Calculated properties

Compound	Symmetry	Case	experimental value	Method	Theoretical VBM–CBM gap [eV]
Na2TaNbO6	P4/mmm	+3.38% shear strain between [001] and [100]	-	HSE06@PBE	3.56
B11 TiAg	P4/nmm	+1.5% uniaxial strain along [100], other dimensions held	-	GGA-PBEsol	0.00
orthorhombic sodium nitrite	Imm2	under uniaxial strain of -1% in the [010] direction	unstrained NaNO2 (Imm2): optical gap 3.14 eV (293 K)	HSE06@PBE	4.42
rhombohedral PbSc2TiO6	R32	at 6 gigapascals	-	LDA	1.29
HgInAlTe4	I-4	+2.4% uniaxial strain along [110]	-	GGA-PBEsol	0.91
rhombohedral In4P2NSb	R3m	-	-	PBEsol+D3(BJ)	0.00
Nb4S3Se5	P3m1	+3% biaxial strain in the (0001) plane	-	GGA-PBE	0.00
orthorhombic Zn3Pt3Si2	Pmmm	at 8 gigapascals	-	revTPSS	0.00
cubic Al3BN4	P-43m	-	-	GW (G0W0 from PBEsol)	4.69
orthorhombic gallium sesquioxide	Pna2_1	fixed Al2O3 cell	unstrained Ga2O3 (κ, Pna21): band gap 4.9 eV	HSE	5.45
orthorhombic HgCdSeTe	Amm2	fixed HgZnSeTe cell	-	GGA-PBE	0.00
hexagonal Al5C3N	P6_3/mmc	uniaxial strain ∥ [0001]: +2%, transverse dimensions constant	unstrained Al5C3N (alloy, P63/mmc): band gap 2.2 eV	GGA-PBEsol	1.31